DFT results

compound & symmetry & case & method & remark & result & experimental value \\
\hline
rhombohedral Ag5 Ge2 & R$\bar{3}$m & under biaxial strain of +0.5% in the (10$\bar{1}$0) plane & PET-OMat-S (machine-learned potential) & - & E$_{strain}$ 0.153 meV atom⁻¹; average in-plane normal stress (+ tensile, − compressive) 0.230 GPa & - \\
Sc3In2AlN6 & C2/m & - & DFT (PBEsol) & - & volume 11.2 Å³ per atom & - \\
RuNiAl2 & P4/mmm & - & PET-OMat-S (machine-learned potential) & without LO-TO splitting & top zone-centre optical mode 379 cm⁻¹ & - \\
hexagonal ordered Zr$_{0.5}$Ti$_{0.5}$N & P$\bar{6}$m2 & under biaxial strain of -1.5% in the (0001) plane & DFT-LDA & - & volume 10.1 Å³ per atom & - \\
hexagonal GaN (gallium nitride) & P6$_3$/mmc & - & r²SCAN+D3(BJ) & - & theoretical bandgap energy 1.57 eV & GaN (wurtzite, P63mc): band gap = 3.39 eV (298 K) \\
tetragonal La1 Na1 O6 Zr2 & P4/mmm & - & WC & - & theoretical minimum direct energy gap 3.230 eV & - \\
rutile tin dioxide & - & - & r2SCAN meta-GGA & - & a 4.760 Å; c lattice constant 3.201 Å; density ρ 6.902 g/cm³; average nearest-neighbour interatomic distance 2.059 Å; minimum first-shell distance around Sn 2.059 Å; distance from tin to the furthest atom in its first coordination sphere 2.066 Å & a = 4.74, c = 3.187 Å (powder, room-temperature XRD), density = 6950 kg/m³ (tetragonal, 293 K) \\
trigonal C1 Hf1 Mo1 N1 & P3m1 & biaxially strained by +3% in the (0001) plane, cell otherwise fixed & PET-OMat-S (machine-learned potential) & - & E$_{strain}$ 36.09 meV atom⁻¹; average in-plane normal stress (+ tensile, − compressive) 16.29 GPa & - \\